[DFT-PBE] rhombohedral TaBiBa2O6: volume = 16 Å³/atom
[SevenNet-0 (machine-learned potential)] CdZnSeTe (R3m): volume = 30 Å³/atom
[DFT-PBEsol] Hf3Si3N8 (Pm): volume = 13 Å³/atom
[PET-OMat-S (machine-learned potential)] TlBaSiH (P3m1): volume = 25 Å³/atom
[DFT-PBEsol] MoNi (P2/m): volume = 13 Å³/atom
[DFT-PBEsol] BiLiS2 (R-3m): volume = 21 Å³/atom
[DFT-PBE] LuYO3 (P3m1): volume = 13 Å³/atom
[DFT-PBEsol] Ti3ZrGe4Si4 (C2): volume = 15 Å³/atom
[DFT-PBEsol] SrHfCO (R3m), -2.4% biaxial strain in the (0001) plane: volume = 14 Å³/atom
[SevenNet-l3i5 (machine-learned potential)] MnP-type NiSi (Pnma): volume = 12 Å³/atom; vs measured: volume 12.15 Å³/atom (diffraction)
[PBE+D3(BJ)] Mo4S3Se4Te (Cm): volume = 19 Å³/atom
[PBE+D3(BJ)] montroydite (HgO) (Pnma): volume = 17 Å³/atom; vs measured: volume 16.07 Å³/atom (diffraction)
[DFT (LDA)] Cd2AgRh (Fm-3m): volume = 16 Å³/atom
[PET-OMAD-S (machine-learned potential)] TaMoCSn (Pmm2): volume = 18 Å³/atom
[DFT-PBEsol] KBr (P63/mmc): volume = 43 Å³/atom; vs measured: KBr (Fm-3m): volume 35.94 Å³/atom (diffraction)
[DFT-PBE] W7Mo (C2/m): volume = 16 Å³/atom
[PET-OMAD-S (machine-learned potential)] ZnSiN2 (P3m1), +0.8% uniaxial strain along [1-100]: volume = 11 Å³/atom
[SevenNet-0 (machine-learned potential)] Ge3Si (P3m1), -4.5% biaxial strain in the (0001) plane: volume = 22 Å³/atom
[DFT (LDA)] SnSiO4 (Cmmm), +1.6% biaxial strain in the (100) plane: volume = 10 Å³/atom
[DFT-PBE] AlGaIn2O4 (P-31m): volume = 13 Å³/atom
[MACE-MPA-0+D3(BJ) (machine-learned potential)] wurtzite CdSe (P63mc): volume = 29 Å³/atom; vs measured: volume 28.05 Å³/atom (diffraction)
[PET-OMat-S+D3(BJ) (machine-learned potential)] cubic SnSrO3: volume = 14 Å³/atom; vs measured: SnSrO3 (Pnma): volume 13.13 Å³/atom (diffraction)
[DFT-r2SCAN] rock salt AgCl, at 4 GPa: volume = 20 Å³/atom; vs measured: AgCl (Fm-3m) at ambient pressure: volume 21.33 Å³/atom (diffraction)
[WC] GaN (P63/mmc): volume = 10 Å³/atom; vs measured: GaN (P63mc): volume 11.52 Å³/atom (diffraction)